DFT results

- MoVSSeTe2 in P3m1, at 0.5 GPa: SCAN net magnetization 0.15 μB/atom
- RuCo in P4/nmm: PBE net magnetization 0.62 μB/atom
- MnLi2F4 in P4322: PBE+U net magnetization 0.00 μB/atom
- FeO in Fm-3m, +0.8% biaxial strain in the (111) plane: LDA net magnetization 2.00 μB/atom
- Fe2Ni in P-3m1, -2.4% biaxial strain in the (0001) plane: PBE net magnetization 1.92 μB/atom
- Ta2Ni21B6 in Fm-3m: PBE net magnetization 0.00 μB/atom
- Cr2Te3 in R-3: LDA net magnetization 1.19 μB/atom; vs experiment: CrTe1.5 (alloy, P-31c): saturation moment per atom 0.72 μB (5 K, magnetisation isotherm)
- Ni7Co2Mn3 in P2/m: WC net magnetization 1.09 μB/atom
- PtCo5Fe4 in Cmmm, +1% uniaxial strain along [001]: LDA net magnetization 1.92 μB/atom
- NbVO4 in P21/c, spins ferromagnetic: PBEsol net magnetization 0.33 μB/atom
- Ga2MnHf in Cmmm, on the lattice of TiMnGa2: AM05 net magnetization 0.51 μB/atom
- MoSn2S6 in C2/m, -1.2% biaxial strain in the (001) plane: LDA (remark: doubtful: the run may have ended in a false, metastable or unconverged electronic or spin state) net magnetization 0.05 μB/atom
- CoMnSeTe in P3m1: AM05 net magnetization 0.83 μB/atom
- Cr2KO4 in Pnma: PBE+U net magnetization 0.71 μB/atom
- MnTe in I-4m2: SCAN net magnetization 0.00 μB/atom
- CuPdCo in P-3m1, +1.5% biaxial strain in the (0001) plane, other dimensions held: WC net magnetization 0.66 μB/atom
- MnSi in P213, on the lattice of MnGe: PBE net magnetization 0.94 μB/atom; vs experiment: unstrained MnSi (P213): saturation moment per atom 0.2 μB (below Curie temperature)
- NiCo2MnB2 in Cm: BLYP net magnetization 0.55 μB/atom
- Mo3ReS5Se3 in P3m1, +0.8% biaxial strain in the (0001) plane: PBE+D3(BJ) net magnetization 0.04 μB/atom
- NiPd in R-3m, -1% biaxial strain in the (0001) plane: LDA net magnetization 0.49 μB/atom
- CrPO2S2 in Cmmm: PBE net magnetization 0.51 μB/atom
- FeCo in P-3m1, -0.5% biaxial strain in the (10-10) plane: PBEsol (remark: doubtful) net magnetization 0.00 μB/atom; vs experiment: unstrained FeCo (Pm-3m): saturation moment per atom 2.42 μB (ordered alloy)
- CoNiAl2 in Pm, +1.6% biaxial strain in the (001) plane: PBE net magnetization 0.08 μB/atom
- NiPdPtFe in P2/m: r2SCAN+rVV10 net magnetization 1.21 μB/atom